Calculated properties

Task: estimate the PBE result for GaSb.
Answer: ρ_calc 5.300 g/cc, average nearest-neighbor distance ⟨dNN⟩ 2.691 angstrom, lattice parameter a 6.214 angstrom and avg. NN distance at the Ga site (4 neighbors) 2.691 angstrom
In experiments on GaSb (F-43m), the density is 5.62 g/cm³ (298 K) and a = 6.094 Å (cubic, 298 K).

Task: estimate the PBEsol result for O6Sr2TaTi in P4/mmm, No. 123.
Answer: ρ_calc 6.646 g/cc, average nearest-neighbor distance ⟨dNN⟩ 2.126 angstrom, lattice parameter a 3.967 angstrom, c 7.938 angstrom and avg. NN distance at the Ta site (6 neighbors) 1.984 angstrom

Q: What does PBEsol give for LaFeAl2O6 in I-42m (remark: not the ground state)?
A: The ρ_calc is 5.735 g/cc, the average nearest-neighbor distance ⟨dNN⟩ is 1.961 angstrom, the lattice parameter a is 5.209 angstrom, the c is 7.357 angstrom and the avg. NN distance at the Fe site (4 neighbors) is 2.084 angstrom.

Task: estimate the PBE result for BiLiO6Sn2 in P4/mmm, No. 123.
Answer: ρ_calc 6.781 g/cc, average nearest-neighbor distance ⟨dNN⟩ 2.188 angstrom, lattice parameter a 4.054 angstrom and avg. NN distance at the Sn site (6 neighbors) 2.046 angstrom

Task: estimate the PBEsol result for D03 AlFe3.
Answer: ρ_calc 7.030 g/cc, average nearest-neighbor distance ⟨dNN⟩ 2.462 angstrom, lattice parameter a 5.685 angstrom and avg. NN distance at the Al site (8 neighbors) 2.462 angstrom
Measurements on AlFe3 (Fm-3m) find a density of 6.7 g/cm³ and a = 5.78 Å (DO3, given for 25-35 at.% Al).

Task: estimate the PBEsol result for N2NbZr in P4/mmm, No. 123.
Answer: ρ_calc 7.913 g/cc, average nearest-neighbor distance ⟨dNN⟩ 2.232 angstrom, lattice parameter a 3.158 angstrom, c 4.465 angstrom and avg. NN distance at the Nb site (6 neighbors) 2.233 angstrom

Q: What does PBEsol give for Ga3N4Sb in P-43m, No. 215?
A: The ρ_calc is 6.159 g/cc, the average nearest-neighbor distance ⟨dNN⟩ is 2.016 angstrom, the lattice parameter a is 4.708 angstrom and the avg. NN distance at the Sb site (4 neighbors) is 2.206 angstrom.

Q: What does PBE give for cubic ClCsO4 in F-43m, No. 216 (under uniaxial strain of +1% in the [110] direction)?
A: The ρ_calc is 2.910 g/cc, the average nearest-neighbor distance ⟨dNN⟩ is 1.790 angstrom, the d_min(Cl–first shell) is 1.466 angstrom and the longest center-to-vertex distance in the Cl coordination polyhedron is 1.467 angstrom.
In the lab, unstrained ClCsO4 (orthorhombic, Pnma) shows a density of 3.327 g/cm³ (277 K).

Task: estimate the PBE result for RuAl5Cu in P-6m2.
Answer: ρ_calc 4.681 g/cc, average nearest-neighbor distance ⟨dNN⟩ 2.631 angstrom, lattice parameter a 2.879 angstrom, c 29.59 angstrom and avg. NN distance at the Al site (12 neighbors) 2.808 angstrom

Task: estimate the PBEsol result for Ni6S2Sb in I4mm, No. 107.
Answer: ρ_calc 7.703 g/cc, average nearest-neighbor distance ⟨dNN⟩ 2.267 angstrom, lattice parameter a 3.608 angstrom, c 17.82 angstrom and average first-shell bond length around the S site 2.321 angstrom

Task: estimate the r²SCAN result for HfO4Sn in Cmmm, No. 65 (at a pressure of 8 GPa).
Answer: ρ_calc 8.408 g/cc, average nearest-neighbor distance ⟨dNN⟩ 2.043 angstrom and minimum Sn–neighbor distance d_min 2.033 angstrom

Task: estimate the PBEsol result for AgCuS in Cmcm, No. 63 (at a pressure of 20 GPa).
Answer: ρ_calc 8.594 g/cc, average nearest-neighbor distance ⟨dNN⟩ 2.412 angstrom, d_min(Cu–first shell) 2.266 angstrom, longest center-to-vertex distance in the Cu coordination polyhedron 2.266 angstrom and (V − V0)/V0 -25.39 %
Measurements on AgCuS (stromeyerite, Cmcm) at ambient pressure find a density of 6.194 g/cm³ (X-ray density).

Task: estimate the PBE+D3(BJ) result for tetradymite-type Sb2SeTe2 in R-3m, No. 166.
Answer: ρ_calc 6.464 g/cc, average nearest-neighbor distance ⟨dNN⟩ 2.987 angstrom, lattice parameter a 4.188 angstrom, c 29.32 angstrom and avg. NN distance at the Sb site (6 neighbors) 2.990 angstrom
As measured, it has a = 4.178, c = 29.896 Å (rhombohedral tetradymite, 300 K, hexagonal setting, powder XRD).

Q: What does PBE give for B2 CoGa in Pm-3m (+3% biaxial strain in the (110) plane)?
A: The ρ_calc is 8.624 g/cc, the average nearest-neighbor distance ⟨dNN⟩ is 2.481 angstrom, the d_min(Ga–first shell) is 2.481 angstrom, the longest center-to-vertex distance in the Ga coordination polyhedron is 2.570 angstrom and the strain along the (110) plane normal is -2.393 %.

Task: estimate the PBE result for Al4As2PSb in P-42m, No. 111.
Answer: ρ_calc 3.494 g/cc, average nearest-neighbor distance ⟨dNN⟩ 2.473 angstrom, lattice parameter a 5.802 angstrom, c 5.796 angstrom and avg. NN distance at the Al site (4 neighbors) 2.513 angstrom

Q: What does PBE give for O4SnW in P4/mmm, No. 123?
A: The ρ_calc is 9.369 g/cc, the average nearest-neighbor distance ⟨dNN⟩ is 2.158 angstrom, the lattice parameter a is 3.561 angstrom, the c is 5.124 angstrom and the avg. NN distance at the W site (4 neighbors) is 2.140 angstrom.